Ta2NbAsO10 (space group Pm) (at 5 GPa) was studied in AM05 (remark: doubtful: the gap is so narrow that the bands may be crossed or inverted), where its calculated smallest direct gap equals 0.563 eV.
ordered NiSi0.25Ge0.75 (space group Pmn2_1) (+3% uniaxial strain along [001]) was studied in r²SCAN, where its average DOS within approximately ±0.4 eV of the Fermi level equals 0.317 states/eV per atom and its applied uniaxial stress (σ > 0 for tension) equals 2.963 GPa.
Within PBE+D3(BJ), NbSTe (space group P-6m2) is found to have a cell volume per atom of 21.5 Å³/atom.
Within GGA-PBEsol, W4Ti (space group R-3m) is found to have a cell volume per atom of 15.6 Å³/atom.
Within GGA-PBEsol, HfTaSi (space group Ima2) is found to have a calculated energy gap of 0.00 eV.
epsilon-indium(II) selenide (+1% biaxial strain in the (0001) plane) was studied in PET-OMAD-S+D3(BJ) (machine-learned potential), where its cell volume per atom equals 27.7 Å³/atom.
Within GGA-PBE, Tm2Co14Al3 (space group R-3m) is found to have an a-axis length of 8.295 angstrom and a c lattice constant of 12.27 angstrom.
Within GGA-PBEsol, silicon(IV) oxide (space group P6_222) is found to have a cell volume per atom of 13.8 Å³/atom. As measured, SiO2 (P6222) has a volume of 13.23 Å³/atom (diffraction).